Calculated properties

[PET-OMAD-S (machine-learned potential)] Pt₃Cd₃Zn₂ [Pmm2]: lowest ω_opt(Γ) (< 0 if imaginary) = 58.19 cm-1
[DFT (PBEsol)] ordered Ge₀.₉Si₀.₁ [I-4m2], -1.2% biaxial strain parallel to (001): cell volume per atom = 22.1 Å^3/atom
[DFT (PBEsol)] ordered W₀.₅Mo₀.₅Te₂, atomically thin sheet, in-plane strain: +2.4%, biaxial: calculated minimum direct energy gap = 0.986 eV
[LDA (VWN)] Mn2Ni3Au3 [P-4m2]: largest atomic spin magnetic moment = 3.698 μ_B
[DFT (PBE)] tin(IV) sulfide, atomically thin sheet: CBM depth below vacuum = 5.26 eV
[PET-OMAD-S (machine-learned potential)] ordered Mg₀.₂₅Cd₀.₂₅Zn₀.₅O [Pm], +1.2% [010] uniaxial strain: strain energy Es = 0.538 meV per atom, uniaxial stress (tension positive) = 1.102 GPa
[SevenNet-l3i5 (machine-learned potential)] ZrSiO4 [F-43m]: Hill shear modulus = 19.10 GPa, Young's modulus E in the Hill approximation = 53.96 GPa, stiffness matrix element C11 = 119.7 GPa, stiffness matrix element C12 = 94.41 GPa, stiffness matrix element C44 = 25.21 GPa; vs measured: ZrSiO4 (I41/amd): shear modulus 109.3 GPa (single crystal, 295 K, Voigt-Reuss-Hill average of measured adiabatic elastic constants); ZrSiO4 (zircon, I41/amd): Young's modulus 165 GPa (ceramic, 298 K)
[DFT (PBE)] gallium(III) arsenide: Hill shear modulus = 39.60 GPa, Young's modulus E in the Hill approximation = 97.95 GPa, stiffness matrix element C11 = 99.37 GPa, stiffness matrix element C12 = 43.36 GPa, stiffness matrix element C44 = 49.95 GPa, ν_VRH = 0.237; vs measured: shear modulus 48.7 GPa, Young's modulus 119 GPa (single crystal), C11 118.8 GPa (single crystal, 300 K), C12 54 GPa (cubic, single crystal, 298 K, adiabatic), C44 59.8 GPa (300 K), Poisson's ratio 0.24
[MACE-MPA-0 (machine-learned potential)] Ir3NiSi8 [Pmmm]: E_form = -0.48 eV per atom
[r2SCAN meta-GGA] YNi2B2C [I4/mmm], at 6 GPa: density of states within about 0.2 eV of the Fermi energy = 0.444 states/eV per atom
[PET-OMAD-S (machine-learned potential)] cubic Laves phase LuAl₂ [Fd-3m] (remark: without LO-TO splitting): top zone-centre optical mode = 418 cm-1
[PET-MAD-S 1.6 (machine-learned potential)] ReMoO₆ [P4/mmm], P = 7.5 GPa: cell volume per atom = 13.0 Å^3/atom